Calculated properties

When MoN (hexagonal delta, P63mc) is measured, the bulk modulus is 335 GPa (powder, synchrotron XRD in diamond-anvil cell). WC-type MoN in P-6m2 was studied in PBE, where its incompressibility equals 348 GPa.
Within PBE+D3(BJ), chloromagnesite (MgCl₂) (biaxial ε∥ = +1.2%, (0001) plane) is found to have a lowest q = 0 optical phonon frequency ν_opt (minus sign if imaginary) of 155.3 cm^-1.
zinc-blende SiGe was studied in LDA, where its formation energy from the elements equals 0.0 eV atom⁻¹.
GaB₃N₂As₂ in Pmm2 was studied in rev-vdW-DF2, where its calculated bandgap equals 0.1 eV.
SnSi₂O₆ in C222 was studied in HSE06@PBE, where its calculated bandgap equals 5.0 eV.
Ga₄Na₉ in Cmcm (at a pressure of 3 GPa) was studied in PBEsol (remark: doubtful), where its near-Fermi-level density of states (DOS, window half-width ≈ 0.4 eV) equals 0.388 states/eV per atom.
Within rev-vdW-DF2, MgCdPb2O4 in P4mm (at 6 GPa) is found to have a calculated bandgap of 1.0 eV.
VTi₃S₈ in P2/m was studied in LDA, where its calculated bandgap equals 0.0 eV.
When Ru (cph, P63/mmc) at ambient pressure is measured, the melting point is 2310 °C. Within PBEsol, Ru (at a pressure of 8 GPa) is found to have a near-Fermi-level density of states (DOS, window half-width ≈ 0.2 eV) of 0.740 states/eV per atom, a Fermi-surface average of vF of 7.204 10⁵ m/s and a melting temperature Tm of 2968 K.
In₂SeS in R3m (+0.75% [0001] uniaxial strain) was studied in PBE+D3(BJ), where its strain-induced change in total energy equals 0.122 meV atom⁻¹ and its uniaxial stress (+ tensile, − compressive) equals 0.214 GPa.
Within PBEsol, SrLa2Cu2O6 in I4/mmm is found to have a near-Fermi-level density of states (DOS, window half-width ≈ 0.4 eV) of 0.163 states/eV per atom.
NbGaSr₂O₆ in P4/mmm was studied in SevenNet-l3i5 (machine-learned potential), where its incompressibility equals 153 GPa.
Within AM05, wurtzite CdS (+3% [112̄0] uniaxial strain) is found to have a strain-induced change in total energy of 3.392 meV atom⁻¹ and a uniaxial stress (+ tensile, − compressive) of 1.535 GPa.
Within PBE, SnZn in Pbca is found to have a near-Fermi-level density of states (DOS, window half-width ≈ 0.4 eV) of 0.326 states/eV per atom.
Within PBE+D3, Ag₂SeS in R3̄m is found to have a formation energy from the elements of -0.1 eV atom⁻¹.
Within PBE+D3(BJ), 3R-MoS₂ in R3m (biaxial ε∥ = +1.5%, (0001) plane) is found to have a strain-induced change in total energy of 6.303 meV atom⁻¹ and a ⟨σ∥⟩ (tension positive) of 4.039 GPa.
Within GFN1-xTB (tight binding), HfTi7N8 in P2/m is found to have a Hill shear modulus of 107.9 GPa and a polycrystalline Young's modulus (Hill) of 279.3 GPa.
Within PBEsol, Ru₂TaTi in P4/mmm is found to have a near-Fermi-level density of states (DOS, window half-width ≈ 0.2 eV) of 0.775 states/eV per atom and a Fermi-surface average of vF of 3.459 10⁵ m/s.
Hf₂SnCaO₆ in Amm2 was studied in PBE, where its hole effective mass (harmonic mean over directions) equals 0.711 m₀.
Within GW (G0W0@PBE), InSc₄LaN₆ in C2/m is found to have a calculated bandgap of 1.7 eV.
W₃TaS₂Se₆ in Pm was studied in GFN1-xTB (tight binding), where its incompressibility equals 57 GPa.
beta-CrPO₄ in Cmcm was studied in SCAN (remark: not the ground state), where its calculated bandgap equals 2.1 eV.
In₃Se₂S in Cm was studied in PBE+D3(BJ), where its CBM effective mass equals 0.09 m₀.
Within PET-OMAD-S+D3(BJ) (machine-learned potential), InGaS2 in P3m1 is found to have a mean atomic volume of 22 A^3/atom.
Within PET-OMat-S (machine-learned potential), In₃NPAs in P3m1 (+0.75% [0001] uniaxial strain) is found to have a strain-induced change in total energy of 0.443 meV atom⁻¹ and a uniaxial stress (+ tensile, − compressive) of 0.776 GPa.
W₃MoS₈ in R3m was studied in PBE+D3(BJ), where its total (electronic + ionic) dielectric constant equals 12.
InAlSb2 in P3m1 was studied in PBEsol, where its unit-cell parameter a equals 4.471 Å, its c-axis length equals 21.89 Å, its crystal density equals 5.066 g/cm^3, its nearest-neighbor distance averaged over all atoms equals 2.705 Å, its d_min(Al–first shell) equals 2.653 Å and its longest center-to-vertex distance in the Al coordination polyhedron equals 2.710 Å.
As measured, unstrained SiO2 (P42/mnm) has an optical gap of 8.75 eV (single crystal, 290 K, optical absorption threshold). Within GW (G0W0@PBE), α-cristobalite SiO2 in P41212 (+2.25% shear strain between [110] and [001]) is found to have a calculated direct gap Eg,dir of 8.713 eV.
CaCdMg₂S₄ in Cm was studied in SCAN, where its CBM effective mass equals 0.28 m₀.
Within PBEsol, AgSbOS in P3m1 is found to have a mean atomic volume of 20 A^3/atom.
Within PBE, Nb₅TaP₆ in Imm2 (biaxial ε∥ = -1.2%, (010) plane) is found to have a near-Fermi-level density of states (DOS, window half-width ≈ 0.4 eV) of 0.245 states/eV per atom, a strain-induced change in total energy of 4.709 meV atom⁻¹ and a ⟨σ∥⟩ (tension positive) of -3.844 GPa.
Within PBE, ZrHfSi₂O₈ in I4̄m2 (biaxial ε∥ = -1.5%, (110) plane) is found to have a calculated direct gap Eg,dir of 5.205 eV.